niobium tungsten molybdenum sulfide (Nb2WMoS8) (space group Pmm2), (010) biaxial strain, ε = +1%
functional: PBE+D3(BJ)
volume per atom: 18.3 Å^3/atom

Li2N2S3O3 (space group C2), +1% uniaxial strain along [100]
functional: r2SCAN meta-GGA
electron effective mass m*: 1.97 m0

ZnGeI4, 2D slab
functional: PET-OMat-S (machine-learned potential)
E_form: -0.54 eV/atom

Li6F5Br (space group P2/m), 2 GPa
functional: DFT (PBE)
lattice parameter a: 5.976 Å
cell parameter along the b axis: 3.024 Å
unit-cell edge length c: 7.199 Å
density: 2.780 g/cm^3
⟨d_NN⟩: 1.999 Å
minimum first-shell coordination distance d_min of Li: 1.849 Å

cesium peroxide (CsO) (space group Immm)
functional: DFT (PBEsol)
lattice parameter a: 4.289 Å
cell parameter along the b axis: 6.359 Å
unit-cell edge length c: 7.446 Å
density: 4.870 g/cm^3
⟨d_NN⟩: 2.205 Å
minimum first-shell coordination distance d_min of Cs: 2.916 Å
measured: a = 4.322 Å (experimental cell quoted beside DFT, on the paper's own axes), density 4.74 g/cm³ (powder, X-ray density)

zirconium lead telluride (ZrPbTe4) (space group Cmc2_1), in the unit cell of ZrGeTe4
functional: vdW-DF-C09
electronic density of states near the Fermi level (within about 0.4 eV): 0.243 states/eV per atom

Co2SiO4 (space group Fd-3m), +2.4% biaxial strain in the (110) plane
functional: AM05
net magnetic moment μ: 0.86 μ_B/atom

Pb3SnO4 (space group Pm), +1% biaxial strain in the (001) plane
functional: rev-vdW-DF2
E_strain: 0.819 meV per atom
average in-plane stress (tensile positive): 0.904 GPa